{"formula": "tri-α-PbO2-type zinc tantalate", "xc": "r2SCAN", "bulk modulus B0 [GPa]": 182}
{"formula": "Ca4SnO5", "sg": "I4/m", "xc": "r²SCAN+rVV10", "bulk modulus B0 [GPa]": 117}
{"formula": "molybdic anhydride", "sg": "P2/c", "xc": "r²SCAN+U", "bulk modulus B0 [GPa]": 35}
{"formula": "Li4C4Bi", "sg": "R-3m", "xc": "PBEsol", "bulk modulus B0 [GPa]": 68}
{"formula": "Ir2WO6", "sg": "P-31m", "xc": "r²SCAN+U", "bulk modulus B0 [GPa]": 280}
{"formula": "Ti2Ta", "sg": "I4/mmm", "xc": "LDA", "bulk modulus B0 [GPa]": 145}
{"formula": "ordered In0.2Al0.8As", "sg": "C222_1", "xc": "r²SCAN+rVV10", "bulk modulus B0 [GPa]": 74}
{"formula": "Zn7BeTe8", "sg": "F-43m", "xc": "r²SCAN+rVV10", "bulk modulus B0 [GPa]": 53}
{"formula": "ZnWMoN4", "sg": "R3m", "xc": "r2SCAN", "bulk modulus B0 [GPa]": 307}
{"formula": "RuOs2Al2Ge3", "sg": "P-4n2", "xc": "r2SCAN", "bulk modulus B0 [GPa]": 196}
{"formula": "silicon(IV) oxide", "sg": "C2/c", "xc": "PBEsol", "bulk modulus B0 [GPa]": 55, "experiment": "SiO2 (amorphous, fused silica): bulk modulus = 36.6 GPa"}
{"formula": "defect chalcopyrite zinc selenogallate", "xc": "r²SCAN+rVV10", "bulk modulus B0 [GPa]": 47, "experiment": "ZnGa2Se4 (defect stannite, I-42m): bulk modulus = 47 GPa (powder, 300 K, high-pressure X-ray diffraction)"}
{"formula": "CuAuSiSe3", "sg": "Cc", "xc": "r²SCAN+rVV10", "bulk modulus B0 [GPa]": 38}
{"formula": "germanium(II) telluride", "sg": "P6_3mc", "xc": "r²SCAN+rVV10", "bulk modulus B0 [GPa]": 32, "experiment": "GeTe (R3m): bulk modulus = 35 GPa (synchrotron powder XRD in a diamond anvil cell)"}
{"formula": "Zr2AlC MAX phase", "xc": "r2SCAN", "bulk modulus B0 [GPa]": 132}
{"formula": "BaSiC", "sg": "F-43m", "xc": "r2SCAN", "bulk modulus B0 [GPa]": 24}
{"formula": "Re3TcRu2B9", "sg": "P3m1", "xc": "r2SCAN", "bulk modulus B0 [GPa]": 338}
{"formula": "thallium arsenic selenide", "sg": "R3m", "xc": "r²SCAN+rVV10", "bulk modulus B0 [GPa]": 25}
{"formula": "K2Mg3Te4", "sg": "P1", "xc": "r²SCAN+rVV10", "bulk modulus B0 [GPa]": 19}
{"formula": "rubidium auride", "sg": "Fm-3m", "xc": "r²SCAN+rVV10", "bulk modulus B0 [GPa]": 13}
{"formula": "FeOs2GaAlSi3", "sg": "P-1", "xc": "r2SCAN", "bulk modulus B0 [GPa]": 206}
{"formula": "Mg2CdTe3", "sg": "P3m1", "xc": "r²SCAN+rVV10", "bulk modulus B0 [GPa]": 40}
{"formula": "MgSb2I2", "sg": "R-3m", "xc": "r²SCAN+rVV10", "bulk modulus B0 [GPa]": 19}
{"formula": "Ti2Be3Ge", "sg": "P63/mmc", "xc": "r2SCAN", "bulk modulus B0 [GPa]": 137}